First-principles data

| crystal | symmetry | system | experiment | method | remark | highest phonon wavenumber at q = 0 (without LO–TO splitting) [1/cm] |
|---|---|---|---|---|---|---|
| Ba$_{2}$O$_{6}$RuTa | Fm$\bar{3}$m | - | - | CHGNet 0.3.0 (machine-learned potential) | without LO-TO splitting | 692 |
| Cu2S | P43212 | -0.5% uniaxial strain along [110] | - | PET-OMat-S (machine-learned potential) | without LO-TO splitting | 311 |
| GaTe | - | ultrathin sheet, uniaxially strained in-plane by +3%, normal to a shortest lattice vector | - | PBEsol+D3(BJ) | without LO-TO splitting | 298 |
| ordered InP$_{0.375}$As$_{0.625}$ | Amm2 | - | - | PBEsol | without LO-TO splitting | 315 |
| Al$_{2}$BaO$_{6}$Zr | R32 | - | - | rigid-ion Morse (force field) | without LO-TO splitting | 866 |
| InLiO$_{2}$ | I4$_{1}$/amd | (001) biaxial strain, ε = -1.2% | - | PET-MAD-S 1.6 (machine-learned potential) | without LO-TO splitting | 601 |
| InGa3Se3S | P3m1 | - | - | PBE+D3(BJ) | without LO-TO splitting | 315 |
| MoSeTe | Pmn21 | - | - | PET-MAD-S 1.6 (machine-learned potential) | without LO-TO splitting | 260 |
| Au$_{4}$InSn | C2 | - | - | PET-MAD-S 1.6 (machine-learned potential) | doubtful; without LO-TO splitting | 128 |
| Ti | P6/mmm | +1% uniaxial strain parallel to [11$\bar{2}$0] | - | PET-OMAD-S (machine-learned potential) | without LO-TO splitting | 205 |
| wurtzite SeZn | - | +3% biaxial strain parallel to (0001), zero out-of-plane strain | unstrained SeZn (zinc blende, F-43m): highest zone-centre phonon 205 cm⁻¹ (powder, 300 K, Raman scattering) | PBE | without LO-TO splitting | 191 |
| AlTe$_{4}$V | I$\bar{4}$ | - | - | PET-OMat-S (machine-learned potential) | without LO-TO splitting | 306 |
| ordered Sb$_{0.5}$P$_{1.5}$In | P$\bar{6}$m2 | - | - | PET-OMAD-S (machine-learned potential) | without LO-TO splitting | 250 |
| ordered SnS$_{0.5}$Te$_{0.5}$ | P4/mmm | - | - | MACE-MPA-0 (machine-learned potential) | without LO-TO splitting | 110 |
| Au$_{3}$Zn | Pm$\bar{3}$m | using the Au$_{3}$Cd cell parameters | - | optB88-vdW | without LO-TO splitting | 136 |
| rock-salt AlN | - | - | AlN (F-43m): highest zone-centre phonon 646 cm⁻¹ (film, infrared spectroscopic ellipsometry) | PET-OMAD-S (machine-learned potential) | without LO-TO splitting | 452 |
| Ge2Sn2S2TeSe | Pmm2 | - | - | MACE-MPA-0 (machine-learned potential) | without LO-TO splitting | 246 |
| AlMg$_{2}$Sr | P4/mmm | - | - | PET-MAD-S 1.6 (machine-learned potential) | without LO-TO splitting | 234 |
| C$_{2}$Ge$_{2}$PbSi$_{3}$ | P3m1 | - | - | PBEsol | without LO-TO splitting | 715 |
| PbSeTeZn | P3m1 | - | - | PET-OMat-S (machine-learned potential) | without LO-TO splitting | 175 |
| ordered Ge$_{0.25}$Si$_{0.75}$ | C2/m | at a pressure of 3 GPa | Ge0.25Si0.75 (diamond-type random alloy, Fd-3m): highest zone-centre phonon 502 cm⁻¹ (film, 300 K, Raman scattering) | PET-OMat-S (machine-learned potential) | without LO-TO splitting | 513 |
| Al2PAs | R3m | - | - | LDA | without LO-TO splitting | 427 |
| MoS$_{4}$Ti | Cmmm | - | - | GFN1-xTB (tight binding) | without LO-TO splitting | 355 |
| wurtzite MgO | - | +2% biaxial strain parallel to (10$\bar{1}$0), zero out-of-plane strain | unstrained MgO (rocksalt, Fm-3m): highest zone-centre phonon 396.5 cm⁻¹ (single crystal, 295 K, infrared reflectance) | rigid-ion Morse (force field) | without LO-TO splitting | 589 |